First-principles data

Calculations on Au3VS3Te (#160) with DD-RSH-CAM yield a calculated min. direct gap of 1.529 eV.
Calculations on CaPdSb (P63/mmc) with PET-OMat-S (machine-learned potential) yield a G_H of 17.64 GPa, a VRH Young's modulus of 47.40 GPa, a second-order elastic constant C11 of 120.5 GPa, a second-order elastic constant C12 of 83.74 GPa, a second-order elastic constant C13 of 39.27 GPa and a second-order elastic constant C33 of 34.79 GPa.
With r2SCAN, we obtain for MgZn3S3Te (R3m) a calculated min. direct gap of 0.524 eV.
Calculations on MnTaMoIr (#129) with rVV10 yield a net magnetization of 0.73 μ_B/atom.
Calculations on CdCuO2 (#122) with r2SCAN-L yield an average DOS within approximately ±0.2 eV of the Fermi level of 0.412 states/eV per atom, a spin polarization near E_F of -82.24 % and a max. atomic spin moment m_s of 0.597 μ_B.
With PBEsol+DMFT, we obtain for MnCo2Ge (Fm-3m) a max. long-lived d moment (PM state) of 3.405 μ_B and a largest instantaneous d-electron local moment of 3.584 μ_B.
With r2SCAN, we obtain for RuPd3Ni2Si3 (#38) a calculated VBM–CBM gap of 0.00 eV.
With r2SCAN, we obtain for NbRh (#65) an average DOS within approximately ±0.2 eV of the Fermi level of 0.882 states/eV per atom and a ⟨v_F⟩ of 4.008 10⁵ m/s.
Calculations on Sr2AuSn (#38) (on the lattice of Sr2AuAl) with mBEEF yield an average DOS within approximately ±0.2 eV of the Fermi level of 0.707 states/eV per atom and a ⟨v_F⟩ of 3.780 10⁵ m/s.
With PBEsol, we obtain for layered perovskite Rb2MnF4 (remark: doubtful: two programs disagree under PBEsol) a Poisson's ratio ν_H in the Hill approximation of 0.309, a polycrystalline transverse sound velocity of 2.186 km s⁻¹ and a Debye temperature Θ_D from the average sound velocity of 279.5 K.
Calculations on SrPdS (#109) with AM05 (remark: doubtful: the gap is so narrow that the bands may be crossed or inverted) yield a calculated VBM–CBM gap of 0.06 eV.
Calculations on MnGeBr4 (#12) with r2SCAN+rVV10 yield an orientationally averaged effective hole mass (harmonic average) of 1.115 m_0, a G_H of 10.97 GPa, a VRH Young's modulus of 28.02 GPa, a max. atomic spin moment m_s of 4.605 μ_B and a Poisson's ratio ν_H in the Hill approximation of 0.277.
With HSEsol, we obtain for Zr6GaSi (P-6m2) a calculated VBM–CBM gap of 0.00 eV.
With MACE-MPA-0 (machine-learned potential), we obtain for A15 V3Ir (+1.2% biaxial strain in the (110) plane) an average volume per atom of 13.6 Å^3/atom. Experiment gives unstrained V3Ir (Pm-3n) a volume of 13.70 Å³/atom (diffraction).
With LDA, we obtain for Hf4NbC4 (#87) (-3% biaxial strain in the (001) plane) an average DOS within approximately ±0.2 eV of the Fermi level of 0.451 states/eV per atom.
With LDA, we obtain for C4H6I2N2Zn (#63) (at 1 GPa) a calculated VBM–CBM gap of 3.58 eV.
With PBEsol+DMFT, we obtain for Fe6PtPdNi2 (P4mm) a max. long-lived d moment (PM state) of 2.554 μ_B and a largest instantaneous d-electron local moment of 2.773 μ_B.
With optB88-vdW, we obtain for K2TaNbO6 (#8) an electron effective mass m* of 0.60 m_0.
Calculations on PbCd2ZnSe4 (#1) with PET-OMat-S (machine-learned potential) yield an incompressibility of 32 GPa.
With r2SCAN, we obtain for Mn2PtPdNi4 (#25) a ρ of 10.70 g/cm^3, an average nearest-neighbor distance of 2.547 Å, a lattice constant a of 3.665 Å, a cell parameter along the b axis of 3.712 Å, a c of 7.371 Å and an average of the 12 shortest interatomic distances from the Mn site of 2.608 Å.
Calculations on Ca3SiO5 (#140) with SevenNet-0 (machine-learned potential) yield a G_H of 54.32 GPa, a VRH Young's modulus of 136.8 GPa, a second-order elastic constant C11 of 152.9 GPa, a second-order elastic constant C12 of 49.20 GPa, a second-order elastic constant C13 of 71.32 GPa and a second-order elastic constant C33 of 168.8 GPa. As measured, Ca3SiO5 (phase not stated) has a Young's modulus of 135 GPa.
With r2SCAN, we obtain for Ga4SiC4 (#186) a second-order elastic constant C13 of 52.23 GPa, a second-order elastic constant C33 of 280.2 GPa, a second-order elastic constant C44 of 104.3 GPa, a Poisson's ratio ν_H in the Hill approximation of 0.197, a v_L (polycrystal) of 7.592 km s⁻¹ and a polycrystalline transverse sound velocity of 4.665 km s⁻¹.
With PBEsol, we obtain for MgLi2PbS4 (#121) a calculated VBM–CBM gap of 1.24 eV.
Calculations on La2Ir4GaPb3 (#115) with r2SCAN yield a ρ of 12.93 g/cm^3, an average nearest-neighbor distance of 2.813 Å, a lattice constant a of 4.468 Å, a c of 11.18 Å and an avg. 1NN shell distance (Pb site) of 2.675 Å.
With r2SCAN+D3(BJ), we obtain for ordered MoS1.5Se0.5 (#160) a lattice constant a of 3.203 Å, a c of 74.82 Å, a ρ of 5.501 g/cm^3 and an average nearest-neighbor distance of 2.423 Å.
With rev-vdW-DF2, we obtain for TaNbVN3 (#156) an average volume per atom of 10.2 Å^3/atom.
Calculations on CrPt6Pb (#123) with LDA yield a net magnetization of 0.34 μ_B/atom.
With r2SCAN-L, we obtain for Fe2CoPd9 (P4/mmm) a calculated VBM–CBM gap of 0.00 eV.
Calculations on Sr2PbO4 (I4/mmm) with BEEF-vdW yield a calculated min. direct gap of 1.513 eV. In experiments on Sr2PbO4 (orthorhombic Pbam), the band gap is 1.75 eV (powder, 300 K, UV-Vis diffuse reflectance).
Calculations on ZrTiSe2S2 (#10) with r2SCAN+D3(BJ) yield a ΔE_f of -1.57 eV/atom.
Calculations on Nb2TaVGe2 (Immm) (on the lattice of Hf2TaVGe2) with PBEsol yield an average DOS within approximately ±0.2 eV of the Fermi level of 0.656 states/eV per atom.
With BEEF-vdW, we obtain for ilmenite-type CaSnO3 (+0.75% shear strain between [1-100] and [11-20]) a calculated VBM–CBM gap of 3.26 eV. Experimentally, unstrained CaSnO3 (R-3) has a band gap of 4.4 eV (powder, optical absorption).